Within SCAN, ZrWMo2N4 (P-3m1) is found to have a computed E_gap of 0.00 eV.
beta-tin (#141) (uniaxial ε_[110] = -2.4%, ε⊥ = 0) was studied in PET-OMAD-S (machine-learned potential), where its lowest zone-center optical phonon frequency (negative if imaginary) equals 42.66 cm-1.
Within DFT-PBEsol, Al2GaInO6 (#146) (uniaxially strained by -1.5% along [11-20]) is found to have an average volume per atom of 9.7 A^3/atom.
As2Ga4PSb (#25) was studied in DFT-PBE, where its bulk elastic modulus equals 55 GPa.
CuO2Sn (#99) (lattice fixed to that of CdSnO2) was studied in DFT (LDA), where its electronic DOS in a window of about ±0.2 eV centered on the Fermi energy equals 0.435 states/eV per atom and its average Fermi velocity equals 3.174 10⁵ m/s.
AlGaInSb3 (#8) was studied in DFT-r2SCAN, where its mh* (harmonic average over directions) equals 0.104 mₑ.
Within PET-MAD-S 1.6 (machine-learned potential), MoN2Ti (#187) is found to have an elastic modulus C44 of 217.3 GPa.
Within MS2, niobium phosphide (#187) (under biaxial strain of +1.5% in the (0001) plane, other dimensions fixed) is found to have an electronic DOS in a window of about ±0.2 eV centered on the Fermi energy of 0.226 states/eV per atom and an average Fermi velocity of 3.452 10⁵ m/s.
In experiments on unstrained AlAs (F-43m), the band gap is 2.17 eV (300 K, indirect). Within GW (G0W0 from LDA), wurtzite aluminum arsenide (#186) (lattice fixed to that of GaAs) is found to have a computed E_gap of 2.18 eV.
When Te (P3121) is measured, the shear modulus is 16 GPa (trigonal), the Young's modulus is 41 GPa, the C11 is 32.7 GPa (trigonal, single crystal, constant electric field), the C12 is 8.45 GPa (single crystal) and the C13 is 24.9 GPa (trigonal, single crystal, constant electric field). trigonal Te (P3121) was studied in DFT-PBE, where its GH equals 14.74 GPa, its VRH-averaged elastic modulus E equals 35.78 GPa, its elastic modulus C11 equals 28.95 GPa, its elastic modulus C12 equals 6.89 GPa and its elastic modulus C13 equals 19.96 GPa.
ReTaW2 (#216) was studied in PET-OMat-S (machine-learned potential), where its lowest zone-center optical phonon frequency (negative if imaginary) equals 155.4 cm-1.
Within revPBE, AsHg2I (#160) is found to have an electronic DOS in a window of about ±0.2 eV centered on the Fermi energy of 0.079 states/eV per atom.
In experiments on NaCl (Fm-3m), the volume is 22.43 Å³/atom (298 K, diffraction). Within PET-OMat-S+D3(BJ) (machine-learned potential), B1 sodium chloride is found to have an average volume per atom of 21.7 A^3/atom.
Cu6TiW (#25) was studied in PET-OMAD-S (machine-learned potential), where its formation energy equals 0.12 eV/atom.
Within DFT-PBEsol, C2NbTa (#123) is found to have an electronic DOS in a window of about ±0.2 eV centered on the Fermi energy of 0.332 states/eV per atom and an average Fermi velocity of 8.660 10⁵ m/s.
Ba2SmPaO6 (Fm-3m) was studied in DFT-HSE06, where its computed E_gap equals 0.00 eV.
GaIn3N4 (#6) (+1.2% shear deformation between [010] and [100]) was studied in DFT-r2SCAN (remark: without LO-TO splitting), where its ω_max(Γ) equals 624 cm-1.
WMoN2 (Pmm2) was studied in DFT-PBE, where its lattice parameter along the a axis equals 2.871 angstrom, its b lattice parameter equals 2.882 angstrom, its unit cell dimension c equals 4.980 angstrom, its density equals 12.41 g/cc, its mean nearest-neighbour distance equals 2.179 angstrom and its distance from nitrogen to the closest atom in its first coordination shell equals 2.162 angstrom.
Experiment gives SrO (NaCl type, Fm-3m) at ambient pressure a smallest direct gap of 5.79 eV (single crystal, 2 K, direct gap at X point). rock-salt strontium oxide (#225) (external pressure of 2 GPa) was studied in HSE06@PBE, where its computed minimum direct energy gap equals 5.093 eV.
Within DFT-PBEsol, GeSi (#156) (under biaxial strain of +2% in the (10-10) plane) is found to have a unit cell dimension c of 9.810 angstrom, a density of 3.783 g/cc, a mean nearest-neighbour distance of 2.409 angstrom, a distance from silicon to the closest atom in its first coordination shell of 2.388 angstrom, a d_max from Si to its first coordination shell of 2.443 angstrom and a lattice strain perpendicular to the (10-10) planes of -0.993 %.
CdIn4O8Zn (#216) (uniaxially strained by +0.75% along [001]) was studied in DFT-PBEsol, where its CBM effective mass equals 0.15 mₑ.
Within EAM (force field), CoFe6Pt (#123) is found to have a GH of 85.35 GPa, a VRH-averaged elastic modulus E of 225.4 GPa, an elastic modulus C11 of 363.2 GPa, an elastic modulus C12 of 96.57 GPa, an elastic modulus C13 of 178.0 GPa and an elastic modulus C33 of 257.0 GPa.
Within PET-OMAD-S (machine-learned potential), a two-dimensional (2D) nanosheet of MoSeTe (uniaxial strain of +3% parallel to the shortest primitive vector, no Poisson relaxation) (remark: without LO-TO splitting) is found to have an ω_max(Γ) of 318 cm-1.
Within PET-OMat-S+D3(BJ) (machine-learned potential), HfO8Si2Zr (#119) (uniaxially strained by +2% along [001]) is found to have an E(ε) − E(0) of 4.819 meV atom⁻¹ and a σ (uniaxial, tension positive) of 6.909 GPa.